First-principles data

Tl2CaSe2O8 in R-3m, no. 166 was studied in HISS+SOC, where its lowest optical phonon frequency at Γ (imaginary shown as negative) equals -36.29 cm⁻¹.
Fe2Au3Ge in P63/mmc was studied in r2SCAN, where its near-Fermi-level density of states (DOS, window half-width ≈ 0.4 eV) equals 0.664 states/eV per atom, its spin polarisation of the electronic states near the Fermi level equals -62.52 % and its maximum site-projected spin moment equals 3.284 μB.
Within OFR2, PdSiS2Te in C2/m (remark: doubtful: it includes the strain energy of another functional's geometry) is found to have a ΔEf of -0.45 eV/atom.
Within PET-MAD-S 1.6 (machine-learned potential), ordered Cd0.25Zn0.5Hg0.25Se in I-4, no. 82 is found to have a ΔEf of -0.69 eV/atom.
C16H10HgN4S4 in C2, no. 5 was studied in rVV10, where its lattice parameter a equals 23.13 angstrom, its lattice parameter b equals 4.883 angstrom, its lattice constant c equals 8.039 angstrom, its D_calc equals 2.269 g cm⁻³, its nearest-neighbor distance averaged over all atoms equals 1.271 angstrom and its β angle of the conventional unit cell equals 108.9 °. Measurements on it find a = 23.066, b = 5.003, c = 8.022 Å (single crystal, 105 K, single-crystal diffraction, on the paper's own axes).
Within r2SCAN, In2Y2Ge2N in I4/mmm, no. 139 is found to have a near-Fermi-level density of states (DOS, window half-width ≈ 0.2 eV) of 0.314 states/eV per atom.
Within PBEsol, Ni4Cu5Sn3 in P3m1 (+0.5% biaxial strain in the (11-20) plane) is found to have a volume of 13.2 Å^3/atom.
Within r2SCAN, In3Ca7O2 in Cmmm, no. 65 (P = 1 GPa) is found to have a near-Fermi-level density of states (DOS, window half-width ≈ 0.4 eV) of 0.297 states/eV per atom.
Cs2LiLuI6 in I4/mmm was studied in HSE06, where its calculated bandgap equals 4.35 eV.
Fe4Pt3Ni in Pmmm was studied in r2SCAN, where its compression modulus equals 210 GPa.
Within r2SCAN, AuScCa2S6 in Fm-3m, no. 225 is found to have a ΔEf of -0.97 eV/atom.
C3HFTe3 in P2_1/c, no. 14 (P = 4 GPa) was studied in r²SCAN+D3(BJ), where its near-Fermi-level density of states (DOS, window half-width ≈ 0.4 eV) equals 0.142 states/eV per atom.
AlPd3AuNi in P-6m2, no. 187 (constrained to the NiAuPd3In lattice) was studied in PBEsol+SOC, where its near-Fermi-level density of states (DOS, window half-width ≈ 0.2 eV) equals 0.569 states/eV per atom.
Within PBEsol, Sn2Ta5C3 in R-3m, no. 166 is found to have a ΔEf of -0.47 eV/atom.
Within HSE06, ordered Bi2S0.5Se2.5 in C2/m, no. 12 is found to have a calculated min. direct gap of 0.800 eV.
Within PBEsol, ordered Mg0.2Cd0.4Zn0.4O in Cm, no. 8 is found to have a calculated bandgap of 0.39 eV.